DFT results

## CrPCl (P-6m2), at 6 GPa
rev-vdW-DF2 results
mean atomic volume: 17.5 A^3/atom

## MnTe (manganese telluride) (R-3m, No. 166)
DFT (LDA) results
mean atomic volume: 22.4 A^3/atom
experimental value: MnTe (P63/mmc): volume 25.25 Å³/atom (diffraction)

## LaAl3C3 (P63/mmc, No. 194), at a pressure of 6 GPa
DFT-PBEsol results
mean atomic volume: 12.8 A^3/atom

## β-GaAlO3 (C2/m), +1.5% uniaxial strain along [010]
MACE-MPA-0+D3(BJ) (machine-learned potential) results
mean atomic volume: 10.3 A^3/atom

## In3AlGaP5 (Cm, No. 8)
MACE-MPA-0 (machine-learned potential) results
mean atomic volume: 24.2 A^3/atom

## Zn2InAlO5 (P63/mmc, No. 194)
DFT-r2SCAN results
mean atomic volume: 11.3 A^3/atom

## Ta3VS10 (P-4, No. 81)
DFT-PBEsol results
mean atomic volume: 22.2 A^3/atom

## Ta2Nb5VN8 (P3m1), at 12 GPa
PET-MAD-S 1.6 (machine-learned potential) results
mean atomic volume: 12.1 A^3/atom

## Zn4S3Se (P3m1, No. 156), ε_[0001] = -1%, uniaxial
Stillinger-Weber (force field) results
mean atomic volume: 20.5 A^3/atom

## SiGe (P3m1, No. 156)
PET-MAD-S 1.6 (machine-learned potential) results
mean atomic volume: 21.4 A^3/atom

## SnGeO4 (I-4m2, No. 119), ε_[001] = +2.4%, uniaxial
DFT-PBE results
mean atomic volume: 12.7 A^3/atom

## SiSn (C2/c, No. 15), -1% equibiaxial strain in (001)
MACE-MPA-0 (machine-learned potential) results
mean atomic volume: 26.9 A^3/atom